Q: What does PBEsol+D3(BJ) give for MgCd3S3Se in R3m?
A: The calculated widest gap near the Fermi level is 0.837 eV and the calculated gap between filled and empty levels is 0.837 eV.

Q: What does PBE+D3 give for Sn2GeSiO8 in Cmm2?
A: The calculated widest gap near the Fermi level is 0.983 eV and the calculated gap between filled and empty levels is 0.983 eV.

Task: estimate the HSE06@PBE result for a substitutional Bi atom in S in P3221 (substitution level 1/27) (remark: doubtful).
Answer: calculated widest gap near the Fermi level 1.415 eV
Measurements on undoped S (Fddd) find a band gap of 2.6 eV (300 K).

Task: estimate the PBE+rVV10L result for HfO2 in Pca21.
Answer: calculated widest gap near the Fermi level 4.295 eV and calculated gap between filled and empty levels 4.295 eV
In experiments on HfO2 (monoclinic, P21/c), the band gap is 5.7 eV.

Q: What does PBEsol give for B replacing Zn in Mg2ZnO3 in P-3m1 (substitution level 1/4)?
A: The calculated widest gap near the Fermi level is 2.592 eV and the calculated gap between filled and empty levels is 0.000 eV.

Q: What does PBEsol give for Cl substituting for S (site 2 of 4) in Cs6ZnSnS6 in Cm (1 in 12)?
A: The calculated widest gap near the Fermi level is 0.860 eV and the calculated gap between filled and empty levels is 0.237 eV.

Q: What does r2SCAN give for a neutral Si vacancy in beta-cristobalite SiO2 in I-42d (24-atom cell)?
A: The calculated widest gap near the Fermi level is 4.050 eV and the calculated gap between filled and empty levels is 1.423 eV.
Measurements on undoped SiO2 (quartz, P3121) find a band gap of 9.0 eV (approximate).

Q: What does PBE+D3 give for Ge substituting for P in β-Mg2P2O7 in C2/m (25% Ge)?
A: The calculated widest gap near the Fermi level is 4.692 eV and the calculated gap between filled and empty levels is 0.044 eV.

Q: What does r²SCAN0 give for α-MoTe2?
A: The calculated widest gap near the Fermi level is 1.933 eV and the calculated gap between filled and empty levels is 1.933 eV.
As measured, it has a band gap of 1.0 eV (indirect, bulk).

Task: estimate the PW91 result for a neutral H interstitial defect in cubic diamond (C) (supercell size: 54 atoms).
Answer: calculated widest gap near the Fermi level 1.217 eV and calculated gap between filled and empty levels 0.000 eV
In experiments on undoped C (diamond, Fd-3m), the band gap is 5.45 eV (298 K).

Task: estimate the AM05 result for Ga substituting for Si (site 2 of 2) in HfZrSi2O8 in I-4m2 (1 in 8).
Answer: calculated widest gap near the Fermi level 4.813 eV and calculated gap between filled and empty levels 0.000 eV

Task: estimate the PBEsol+D3(BJ) result for GaAl2N3 in P3m1 (biaxial ε∥ = +2% in (0001) ∥ {111}_cubic).
Answer: calculated widest gap near the Fermi level 2.730 eV and calculated gap between filled and empty levels 2.730 eV
In the lab, GaAl2N3 (alloy, P63mc) shows a band gap of 4.87 eV (film, optical transmittance and reflectance).